Task: estimate the DFT (r2SCAN) result for Cu2CdPbS2Se2 (Fmm2).
Answer: E_form -0.41 eV per atom

Task: estimate the PET-OMAD-S (machine-learned potential) result for Ta4NbW5 (P4/mmm).
Answer: lowest ω_opt(Γ) (< 0 if imaginary) 38.94 cm⁻¹

Task: estimate the DFT (r2SCAN) result for Hf2PtNi (Amm2).
Answer: density of states N(E) averaged over approximately EF ± 0.2 eV 0.537 states/eV per atom, ⟨vF⟩ 3.852 10⁵ m/s, polarization-averaged intraband plasma energy 3.931 eV and ρ0λ averaged over transport directions 15.29 10⁻¹⁶ Ω m²

Q: What does DFT (r2SCAN) give for Ca2SnO4 (Pbam) (under 9 GPa)?
A: The length of lattice vector a is 5.648 Å, the unit-cell edge length b is 9.459 Å, the cell parameter along the c axis is 3.213 Å, the ρ_calc is 5.086 g/cm^3, the mean nearest-neighbor separation is 2.121 Å and the smallest first-neighbour distance of calcium is 2.299 Å.
In experiments on Ca2SnO4 (Pbam), a = 5.754, b = 9.702, c = 3.266 Å (diffraction, on the paper's own axes).

Q: What does OFR2 give for MgHfN2 (R-3m) (uniaxial [0001] strain of -1%)?
A: The volume is 11.0 A^3/atom.

Task: estimate the DFT (r2SCAN) result for Li2LuO6I (R-3) (under 8 GPa) (remark: without LO-TO splitting).
Answer: top zone-centre optical mode 801 cm⁻¹

Q: What does r²SCAN+D3(BJ)+SOC give for WNbS2Se2 (P-6m2) (cell parameters taken from WVS2Se2)?
A: The density of states N(E) averaged over approximately EF ± 0.2 eV is 0.456 states/eV per atom.

Task: estimate the evGW0@PBEsol result for CdHgZn2Te4 (P3m1).
Answer: calculated bandgap energy 0.96 eV

Q: What does DFT (r2SCAN) give for Cd2GeSiAs4 (I-4) (under 1.5 GPa)?
A: The volume is 24.1 A^3/atom.

Task: estimate the DFT (r2SCAN) result for chalcopyrite CuGaSe2 (I-42d).
Answer: stiffness matrix element C44 43.90 GPa, isotropic Poisson ratio (VRH) 0.299, speed of sound (longitudinal, polycrystalline) 4.517 km/s, transverse sound velocity vt of the polycrystalline aggregate 2.418 km/s and ΘD (elastic) 287.7 K
In experiments on it, the Debye temperature is 275 K (chalcopyrite).

Task: estimate the PET-OMAD-S (machine-learned potential) result for Y2Sc2CSb2 (I4/mmm).
Answer: VRH shear modulus G 43.59 GPa, Hill-averaged Young's modulus 109.9 GPa, stiffness matrix element C11 156.8 GPa, stiffness matrix element C12 40.98 GPa, stiffness matrix element C13 31.55 GPa and stiffness matrix element C33 165.9 GPa

Task: estimate the SevenNet-l3i5 (machine-learned potential) result for BaSbO3 (R-3).
Answer: volume 15.8 A^3/atom

Q: What does DFT (r2SCAN) give for AgCuTl2S4 (I-4)?
A: The E_form is -0.29 eV per atom.

Task: estimate the DFT-LDA result for KLiCdS2 (P3m1).
Answer: electron effective mass m* 0.21 m0

Task: estimate the rVV10 result for ZrNbSe4 (P2/m).
Answer: mean bond length between the Nb site and its 6 nearest neighbours 2.656 Å

Task: estimate the hybrid DFT (HSE06) result for Cu3Au2Sn (C2/m).
Answer: volume 15.8 A^3/atom

Task: estimate the DFT (r2SCAN) result for LaLuY2O6 (Pm).
Answer: mean clamped-ion dielectric constant 4.242 and polarization-averaged long-wavelength refractive index 2.060

Q: What does SevenNet-l3i5+D3(BJ) (machine-learned potential) give for SOBr2 (P21/m)?
A: The VRH shear modulus G is 5.18 GPa, the Hill-averaged Young's modulus is 13.56 GPa and the isotropic Poisson ratio (VRH) is 0.308.

Q: What does WC give for HfZr3P2 (I4mm) (cell parameters taken from HfTi3P2)?
A: The density of states N(E) averaged over approximately EF ± 0.2 eV is 0.464 states/eV per atom.

Task: estimate the DFT (r2SCAN) result for Sc3CoAu2 (P4/mmm).
Answer: lowest ω_opt(Γ) (< 0 if imaginary) 54.37 cm⁻¹

Task: estimate the DFT (r2SCAN) result for NaZr2AsTe2 (R-3m).
Answer: E_form -1.24 eV per atom

Q: What does DFT (PBEsol) give for LaNaS2 (R3m)?
A: The total (electronic + ionic) dielectric constant is 15.4.

Q: What does hybrid DFT (HSE06) give for SiGe4C (P3m1) (uniaxially strained by +2.25% along [1-100], zero transverse strain)?
A: The lowest ω_opt(Γ) (< 0 if imaginary) is 69.65 cm⁻¹.

Q: What does sX-LDA give for CdHgZn2S4 (Cm)?
A: The calculated smallest valence-to-conduction band gap at the same k-point is 1.725 eV.

Q: What does r²SCAN+rVV10 give for SrIr2P2 (P3221)?
A: The E_form is -1.02 eV per atom.

Q: What does DFT-LDA give for CuTlTe2 (I-42d) (remark: without LO-TO splitting)?
A: The top zone-centre optical mode is 193 cm⁻¹.

Task: estimate the DFT (PBEsol) result for SiC (I212121) (remark: without LO-TO splitting).
Answer: top zone-centre optical mode 864 cm⁻¹
Experiment gives SiC (3C (zinc blende), F-43m) a highest zone-centre phonon of 797.5 cm⁻¹ (292 K, FTIR reflectance).

Task: estimate the PET-OMAD-S (machine-learned potential) result for Cu4As (I4/m) (uniaxially strained by +2.4% along [110], zero transverse strain).
Answer: lowest ω_opt(Γ) (< 0 if imaginary) 100.7 cm⁻¹

Task: estimate the DFT (r2SCAN) result for CsCuI2 (P4/nmm).
Answer: harmonic average of the effective mass of holes over crystal directions 0.767 m0

Q: What does HSE06+D3(BJ) give for HfZrSSe2Te (P1)?
A: The E_form is -1.47 eV per atom.

Task: estimate the r²SCAN+SOC result for A15 V3Au (Pm-3n) (remark: doubtful: the average over energy may be far from the value at the Fermi level itself, and can even change the other way).
Answer: density of states N(E) averaged over approximately EF ± 0.2 eV 1.621 states/eV per atom

Task: estimate the DFT (PBEsol) result for Ti2TaMo3 (Cmmm) (uniaxially strained by +2% along [100], zero transverse strain) (remark: without LO-TO splitting).
Answer: top zone-centre optical mode 251 cm⁻¹